WSi2P4 in P6_3/mmc, #194 by HSE06 -> calculated minimum direct band gap 1.10 eV
Lu2GeTe4 in Fd-3m, #227 by HSE06 -> calculated minimum direct band gap 1.24 eV
BaCN2 in R3m, #160 by HSE06 -> calculated minimum direct band gap 4.43 eV
wurtz-stannite Ag2CdGeS4 by HSE06 -> calculated minimum direct band gap 1.76 eV [observed: Ag2CdGeS4 (Pna21): band gap = 2.32 eV (UV/vis/NIR diffuse reflectance)]
YPO4 in Cmcm, #63 by HSE06 -> calculated minimum direct band gap 6.62 eV [observed: YPO4 (I41/amd): optical gap = 8.55 eV (powder, 7 K, exciton peak in VUV luminescence excitation spectrum)]
potassium mercury tin fluoride (K2Hg3Sn2F12) in C2/m, #12 by HSE06 -> calculated minimum direct band gap 3.44 eV, calculated E_gap with SO coupling 3.32 eV
rubidium potassium oxide (RbKO) in P4/nmm, #129 by HSE06 -> calculated minimum direct band gap 3.21 eV
Sr3SiO in R-3c, #167 by HSE06 -> calculated minimum direct band gap 0.63 eV, mass density 4.00 g cm⁻³, energy relative to competing phases -12 meV per atom [observed: Sr3SiO (Pnma): optical gap = 0.84 eV (from a Tauc plot for a direct gap, at room temperature, by diffuse reflectance, on a pressed powder)]